DFT results

r²SCAN+U+rVV10 run on triclinic K2FeBr4 (No. 2) finished: maximum local magnetic moment = 3.53 μ_B, μ0M = 0.00 T, magnetic energy difference ΔE = E_other − EFM (lowest-energy other order) = -1 meV per magnetic atom
r²SCAN+U+rVV10 run on orthorhombic iron(IV) fluoride (FeF4) (No. 43) finished: maximum local magnetic moment = 3.18 μ_B, μ0M = 0.00 T, magnetic energy difference ΔE = E_other − EFM (lowest-energy other order) = -13 meV per magnetic atom
r²SCAN run on orthorhombic ScMn2FeIr4 (No. 65) finished: maximum local magnetic moment = 3.76 μ_B, μ0M = 1.31 T, abs(P(EF)) = 88 %, magnetic energy difference ΔE = E_other − EFM (lowest-energy other order) = 13 meV per magnetic atom
r²SCAN run on Sr2NiIr3 (P63/mmc) finished: maximum local magnetic moment = 0.71 μ_B, μ0M = 0.20 T, abs(P(EF)) = 29 %, magnetic energy difference ΔE = E_other − EFM (lowest-energy other order) = 0.9 meV per magnetic atom
r²SCAN run on cubic SrGd2Se4 (No. 227) finished: maximum local magnetic moment = 6.99 μ_B, μ0M = 0.00 T, magnetic energy difference ΔE = E_other − EFM (lowest-energy other order) = -2 meV per magnetic atom
r²SCAN run on KMn2AsS (Cmcm) finished: maximum local magnetic moment = 3.91 μ_B, μ0M = 0.00 T, magnetic energy difference ΔE = E_other − EFM (lowest-energy other order) = -493 meV per magnetic atom
GGA-PBE run on LiTaCoGa (F-43m) finished: maximum local magnetic moment = 0.52 μ_B, μ0M = 0.00 T, abs(P(EF)) = 0.0 %, magnetic energy difference ΔE = E_other − EFM (lowest-energy other order) = -6.8 meV per magnetic atom
r²SCAN run on trigonal LiCuO2 (No. 156) finished: maximum local magnetic moment = 1.01 μ_B, μ0M = 0.00 T, magnetic energy difference ΔE = E_other − EFM (lowest-energy other order) = -10.2 meV per magnetic atom
r²SCAN+U run on SrCrCl4 (I4/mcm) finished: maximum local magnetic moment = 3.44 μ_B, μ0M = 0.00 T, magnetic energy difference ΔE = E_other − EFM (lowest-energy other order) = -7 meV per magnetic atom
r²SCAN+rVV10 run on rhombohedral Ta3Co2Si2Te2 (No. 160) (remark: the magnetic order is undecided) finished: maximum local magnetic moment = 0.24 μ_B, μ0M = 0.03 T, abs(P(EF)) = 2 %, magnetic energy difference ΔE = E_other − EFM (lowest-energy other order) = 0.0 meV per magnetic atom
r²SCAN+U run on CrB3O6 (P63/m) finished: maximum local magnetic moment = 2.42 μ_B, μ0M = 0.00 T, magnetic energy difference ΔE = E_other − EFM (lowest-energy other order) = -74 meV per magnetic atom
r²SCAN run on orthorhombic LaGd2Au2 (No. 55) finished: maximum local magnetic moment = 7.21 μ_B, μ0M = 0.00 T, abs(P(EF)) = 0.0 %, magnetic energy difference ΔE = E_other − EFM (lowest-energy other order) = -22 meV per magnetic atom
GGA-PBEsol run on rhombohedral Ti3Fe2Co2Sn (No. 166) finished: maximum local magnetic moment = 0.80 μ_B, μ0M = 0.21 T, abs(P(EF)) = 24 %
GGA-PBE run on Cs2AgF4 (Cmce) finished: maximum local magnetic moment = 0.52 μ_B, μ0M = 0.07 T, magnetic energy difference ΔE = E_other − EFM (lowest-energy other order) = 0.0 meV per magnetic atom; vs experimental value: saturation moment per atom 0.1143 μB (K2NiF4-type layered perovskite, powder, 5 K, field-magnetization scan)
HSE06 run on UHfN2 (R-3m) finished: maximum local magnetic moment = 1.75 μ_B, μ0M = 0.51 T, magnetic energy difference ΔE = E_other − EFM (lowest-energy other order) = 5 meV per magnetic atom
r²SCAN+rVV10 run on LiMnP (P42/mmc) finished: maximum local magnetic moment = 3.93 μ_B, μ0M = 0.00 T, magnetic energy difference ΔE = E_other − EFM (lowest-energy other order) = -368 meV per magnetic atom